First-principles data

PET-OMat-S (machine-learned potential) predicts that β-quartz GeO₂ (space group P6₂22) has an average volume per atom of 16.8 Å^3/atom. Experimentally, GeO2 (P42/mnm) has a volume of 9.26 Å³/atom (diffraction).
MACE-MPA-0 (machine-learned potential) predicts that monoclinic GeO₇Sc₂Ti (space group Cm) (remark: without LO-TO splitting) has a highest optical phonon frequency at Γ of 858 cm^-1.
SevenNet-l3i5 (machine-learned potential) predicts that tetragonal BiCdFSr (space group P4/nmm) (remark: doubtful: it relaxed to a cell whose proportions differ from the given one's by over 8%; without LO-TO splitting) has a highest optical phonon frequency at Γ of 219 cm^-1.
GGA-PBE predicts that trigonal CSi₃ (space group P3m1) has an average volume per atom of 14.8 Å^3/atom.
PBE+D3(BJ) gives AlPS2Te2 (space group C2) a hole conductivity effective mass (directional harmonic mean) of 0.826 m_0, an isotropic shear modulus μ (Hill approximation) of 7.00 GPa and a VRH-averaged elastic modulus E of 18.06 GPa.
HSE06@PBE gives a sheet of Hf2ZrS2Se4 (-2% biaxial strain in its plane) a VBM depth below vacuum of 5.98 eV.
GGA-PBEsol gives rhombohedral AgLaO₂ (space group R-3m) a hole conductivity effective mass (directional harmonic mean) of 1.257 m_0.
HSE predicts that tetragonal BiNb (space group I4₁md) (biaxial ε∥ = +1.6%, (001) plane) (remark: doubtful: the step to a band edge, which was taken from another method's bands, may not hold here) has a calculated band gap of 0.00 eV.
PBE+D3(BJ) predicts that rhombohedral F₂KNa (space group R-3m) has an average volume per atom of 15.6 Å^3/atom.
GGA-PBE predicts that orthorhombic NbSi₄Ta₃ (space group Pmm2) has a formation enthalpy of -0.30 eV atom⁻¹.
GGA-PBEsol gives a free-standing 2D crystal of S₂W an E_vac − E_CBM of 3.76 eV.
r²SCAN predicts that tetragonal AgC₂ZnZr (space group I-4m2) (under 1.5 GPa) has a density of states N(E) averaged over approximately EF ± 0.2 eV of 0.404 states/eV per atom.
PET-OMat-S (machine-learned potential) predicts that orthorhombic Co₃Ni₂Si₁₀ (space group Immm) has a minimum optical phonon frequency ω_min at the Γ point (imaginary modes negative) of 90.34 cm^-1.
HSE06@PBE gives t-Se (-3.6% equibiaxial strain in (10-10), other strain components zero) a calculated direct gap Eg,dir of 1.194 eV. As measured, unstrained Se (P3221) has a smallest direct gap of 1.95 eV (at an unstated temperature).
LDA predicts that rhombohedral In₂SnTe₄ (space group R-3m) has a density of states N(E) averaged over approximately EF ± 0.2 eV of 0.357 states/eV per atom.
GGA-PBE predicts that cubic NTi (space group Fm-3m) (cell parameters taken from HfN) has a bulk modulus B of 112 GPa. Experimentally, unstrained NTi (rock-salt, Fm-3m) has a bulk modulus of 318 GPa.
LDA predicts that rock-salt NZr (biaxial ε∥ = +3%, (001) plane) has a density of states N(E) averaged over approximately EF ± 0.2 eV of 0.329 states/eV per atom, a mean magnitude of the group velocity on the Fermi surface of 10.11 10⁵ m/s, an elastic strain energy of 40.95 meV atom⁻¹ and a direction-averaged in-plane stress σip (positive for tension) of 17.28 GPa.
GGA-PBE gives orthorhombic Hf₃O₈Sn (space group Pmm2) (uniaxial [100] strain of +2%, laterally clamped) an average nearest-neighbour interatomic distance of 2.057 Å, a d_min(Hf–first shell) of 2.052 Å and a maximum distance from Hf to its first-shell neighbors of 2.090 Å.
GGA-PBE gives orthorhombic HfO₆Pb₂Ti (space group Pmm2) an average volume per atom of 13.9 Å^3/atom.
GGA-PBE predicts that Y3CH5 (space group P-62m) has a calculated band gap of 0.00 eV.
GGA-PBE predicts that orthorhombic O₃SiZn (space group Ibam) has an average volume per atom of 14.4 Å^3/atom. In the lab, O3SiZn (C2/c) shows a volume of 11.05 Å³/atom (diffraction).
GGA-PBEsol predicts that rhombohedral Al₂As₃In₂P (space group R3m) (biaxial ε∥ = -0.8%, (11-20) plane) has an average volume per atom of 19.7 Å^3/atom.
revPBE gives a free-standing 2D crystal of BiSbSe₂Te a VBM depth below vacuum of 5.28 eV.
LDA gives Ba2Ru2N3F3 (space group Fmm2) a density of states N(E) averaged over approximately EF ± 0.2 eV of 0.188 states/eV per atom.
PET-OMAD-S (machine-learned potential) gives hexagonal GePd₄Si (space group P-6m2) (under 2.5 GPa) an average volume per atom of 14.0 Å^3/atom.
PET-OMat-S (machine-learned potential) gives a free-standing 2D crystal of SSeW (uniaxial strain εyy = +3%, y in-plane and ⊥ shortest lattice vector) (remark: without LO-TO splitting) a highest optical phonon frequency at Γ of 394 cm^-1.
MACE-MPA-0 (machine-learned potential) gives monoclinic AsLaO₃ (space group P2₁/m) an average volume per atom of 14.6 Å^3/atom.
GGA-PBE gives L10 AgAu (uniaxial strain ∥ [100]: +3%) (remark: without LO-TO splitting) a highest optical phonon frequency at Γ of 148 cm^-1.
GGA-PBEsol predicts that tetragonal LaMnRuSi₂ (space group I-4m2) (uniaxial strain ∥ [100]: +1.5%) has a cell parameter along the c axis of 10.30 Å, a crystal density of 6.787 g/cm3, an average nearest-neighbour interatomic distance of 2.547 Å, a d_min(Si–first shell) of 2.390 Å, a maximum distance from Si to its first-shell neighbors of 2.630 Å and a mean transverse normal strain of -0.515 %.
GGA-PBEsol predicts that tetragonal C₂MoSi (space group P-4m2) (biaxial ε∥ = +1%, (001) plane) has an a-axis lattice constant of 3.147 Å, a cell parameter along the c axis of 4.727 Å, a crystal density of 5.251 g/cm3, an average nearest-neighbour interatomic distance of 1.941 Å, a d_min(Mo–first shell) of 2.027 Å and a maximum distance from Mo to its first-shell neighbors of 2.027 Å.
LDA+U predicts that a free-standing 2D crystal of ClINi (biaxial in-plane strain ε = -1.2%) (remark: doubtful) has a net spin moment of 0.67 μB per atom.
GGA-PBE predicts that tetragonal Ca₂O₆TaTl (space group P4/mmm) has an average volume per atom of 14.4 Å^3/atom.